Ga₂InN₃ (space group #71) was studied in PBEsol, where its VRH shear modulus G equals 120.4 GPa, its E_VRH equals 302.2 GPa, its VRH Poisson's ratio equals 0.256, its longitudinal wave velocity of the polycrystalline aggregate equals 6.860 km s⁻¹ and its transverse acoustic velocity v_T in polycrystalline form equals 3.932 km s⁻¹. Si2GeSn (space group R3m) was studied in GFN1-xTB (tight binding), where its cell volume per atom equals 24.6 A^3/atom. Within PBEsol, CuMn2BiSe4 (space group Cm) (+2% uniaxial strain along [010]) is found to have a calculated minimum direct energy gap of 0.696 eV. Sc₂Y₂AlN₅ (space group #160) was studied in MACE-MPA-0 (machine-learned potential) (remark: without LO-TO splitting), where its highest-frequency Γ mode without LO–TO splitting equals 631 1/cm. PtWSe₂Te₂ (space group #6) was studied in vdW-DF-cx, where its enthalpy of formation equals -0.09 eV atom⁻¹. TiVO₄ (space group #113) (-3% strain along [001], no Poisson relaxation) was studied in PBEsol (remark: doubtful), where its energy difference ΔE with respect to the unstrained lattice equals 13.67 meV per atom. Ba₃IrMn₂O₉ (space group #160) was studied in PET-OMat-S (machine-learned potential), where its cell volume per atom equals 14.4 A^3/atom. Ni₃Sn₃In (space group #8) was studied in SevenNet-0 (machine-learned potential), where its VRH shear modulus G equals 21.05 GPa and its E_VRH equals 58.95 GPa. Within PBE+D3(BJ), LiGaSSe (space group #156) (-2% biaxial strain parallel to (0001)) is found to have a lattice constant a of 3.785 Å, a lattice constant c of 13.06 Å, a D_calc of 3.849 g/cm³, a mean nearest-neighbour (NN) spacing of 2.397 Å, a shortest bond length from Ga to its first coordination sphere of 2.422 Å and a longest Ga bond length in the first coordination shell of 2.482 Å. WMo₂S₄Se₂ (space group #8) (under uniaxial strain of +1.5% in the [010] direction) was studied in PBE+D3(BJ), where its cell volume per atom equals 18.3 A^3/atom. ordered Sn₀.₅Ge₀.₅Se (space group #26) was studied in GW (G0W0@PBE), where its calculated minimum direct energy gap equals 1.175 eV. Pt₃Au₂CuSn₆ (space group #164) was studied in PET-OMat-S (machine-learned potential), where its bulk elastic modulus equals 91 GPa. CoNiIn₂ (space group #123) was studied in PBEsol, where its C12 equals 121.4 GPa, its C13 equals 123.7 GPa, its C33 equals 188.8 GPa, its C44 equals 79.86 GPa, its largest local spin magnetic moment μ_spin equals 0.717 Bohr magnetons and its VRH Poisson's ratio equals 0.331. WHfSe4 (space group P3m1) was studied in rSCAN, where its calculated band gap E_g equals 0.00 eV. FeCoNi (space group #107) was studied in r2SCAN, where its DOS near E_F (about ±0.2 eV) equals 0.734 states/eV per atom, its average electron speed at the Fermi level equals 3.475 10⁵ m/s, its spin polarisation near the Fermi level equals -59.85 % and its largest local spin magnetic moment μ_spin equals 2.898 Bohr magnetons. Within PET-MAD-S 1.6+D3(BJ) (machine-learned potential), ordered HgS₀.₆Se₀.₄ (space group #160) is found to have an enthalpy of formation of -0.25 eV atom⁻¹. Within PBEsol, Mo₆PtAl (space group #200) (under uniaxial strain of -3% in the [110] direction) is found to have a D_calc of 11.10 g/cm³, a mean nearest-neighbour (NN) spacing of 2.492 Å, a shortest bond length from Mo to its first coordination sphere of 2.408 Å, a longest Mo bond length in the first coordination shell of 3.074 Å and an average transverse strain of 0.973 %. Within PBE, SnSeN₂S (space group #119) is found to have a calculated band gap E_g of 0.00 eV. InAuO (space group #123) was studied in PBE+D4, where its DOS near E_F (about ±0.2 eV) equals 0.321 states/eV per atom and its average electron speed at the Fermi level equals 5.151 10⁵ m/s. Within EAM (force field), PdNi (space group #164) is found to have a bulk elastic modulus of 149 GPa. HfAg₅Sn₂ (space group #25) was studied in PBEsol, where its cell volume per atom equals 18.7 A^3/atom. Within PBE, ordered Ga₀.₅Al₀.₂₅In₀.₂₅Sb (space group #25) (+4.5% strain along [010], no Poisson relaxation) is found to have an applied uniaxial stress (σ > 0 for tension) of 3.275 GPa. Fe2CoNi (space group P2/m) was studied in PBEsol, where its lattice constant a equals 2.411 Å, its lattice parameter b equals 3.932 Å, its lattice constant c equals 4.658 Å, its D_calc equals 8.751 g/cm³, its mean nearest-neighbour (NN) spacing equals 2.401 Å and its conventional unit-cell parameter β equals 99.79 °. Sn3PbGe4Si4 (space group Cm) (+0.5% uniaxial strain along [010]) was studied in r2SCAN, where its lattice constant a equals 13.82 Å, its lattice parameter b equals 4.200 Å, its lattice constant c equals 11.87 Å, its D_calc equals 5.152 g/cm³, its mean nearest-neighbour (NN) spacing equals 2.474 Å and its shortest bond length from Ge to its first coordination sphere equals 2.385 Å. ordered ZrSi₀.₈₇₅Ge₀.₁₂₅ (space group #12) was studied in PET-MAD-S 1.6 (machine-learned potential), where its enthalpy of formation equals -0.59 eV atom⁻¹. MnFe₃ (space group #25) was studied in PBEsol, where its lattice constant a equals 2.438 Å, its lattice parameter b equals 3.857 Å, its lattice constant c equals 4.217 Å, its D_calc equals 9.315 g/cm³, its mean nearest-neighbour (NN) spacing equals 2.385 Å and its shortest bond length from Mn to its first coordination sphere equals 2.386 Å. Within PBEsol, cubic double perovskite Sr₂NiWO₆ (-2.4% biaxial strain parallel to (111)) (remark: doubtful) is found to have a m_e* of 0.64 m0. Within PBE, ordered Sc₀.₇₅In₀.₂₅N (space group #123) is found to have a VRH shear modulus G of 129.3 GPa, an E_VRH of 315.3 GPa, a C11 of 384.1 GPa, a C12 of 72.47 GPa and a C13 of 113.9 GPa. Within PBEsol, La₄HfZr₂O₁₂ (space group #148) (+2% strain along [112̄0], no Poisson relaxation) is found to have a directionally averaged hole effective mass (harmonic mean) of 1.070 m0, an energy difference ΔE with respect to the unstrained lattice of 4.661 meV per atom and an applied uniaxial stress (σ > 0 for tension) of 5.854 GPa. CaF2-type CoSi₂ (+1% biaxial strain parallel to (001)) was studied in SevenNet-l3i5 (machine-learned potential), where its cell volume per atom equals 12.9 A^3/atom. When unstrained CoSi2 (Fm-3m) is measured, the volume is 12.87 Å³/atom (diffraction). BaAl₂TiO₆ (space group #123) was studied in PBEsol, where its directionally averaged hole effective mass (harmonic mean) equals 1.764 m0. ordered Sn₀.₆₂₅Ge₀.₃₇₅O (space group #8) (external pressure of 1.5 GPa) was studied in LDA, where its calculated band gap E_g equals 1.19 eV.